* B1 LiCl, +1% [111] uniaxial strain: PBE (remark: without LO-TO splitting) top zone-centre optical mode 174 cm-1; vs observed: LiCl (Fm-3m): highest zone-centre phonon = 201 cm⁻¹ (film, far-infrared transmission)
* Mn$_2$Cd$_2$N (#65): PBE calculated band-gap energy 0.00 eV
* Ce$_2$O$_2$S (#164): PBE calculated band-gap energy 0.00 eV
* MgZn$_4$S$_5$ (#160): PET-OMat-S (machine-learned potential) minimum optical phonon frequency ω$_{min}$ at the Γ point (imaginary modes negative) 44.42 cm-1
* NbMo2S3Se3 (P3m1), +2.25% biaxial strain in the (0001) plane: r2SCAN+D3(BJ) cell length a 3.367 Å, lattice parameter c 18.43 Å, ρ$_{calc}$ 5.670 g/cc, ⟨d$_{NN}$⟩ 2.485 Å, shortest Nb–X distance (X in the first shell) 2.463 Å, maximum distance from Nb to its first-shell neighbors 2.590 Å
* rutile MgF$_2$: r2SCAN+D3(BJ) minimum optical phonon frequency ω$_{min}$ at the Γ point (imaginary modes negative) 79.05 cm-1, one-third of the trace of the high-frequency dielectric tensor 1.954, orientationally averaged refractive index in the long-wavelength limit 1.398, refractive index difference n$_e$ − n$_o$ 0.014; vs observed: electronic permittivity = 1.9 (rutile), refractive index = 1.378 (293 K), size of the birefringence = 0.012 (single crystal, green light, optically positive)
* ScBPAs (#160): MACE-MPA-0 (machine-learned potential) heat of formation -0.27 eV per atom
* Ge$_4$SSe$_3$ (#6), -1% [010] uniaxial strain: PBE electron effective mass 0.25 m_0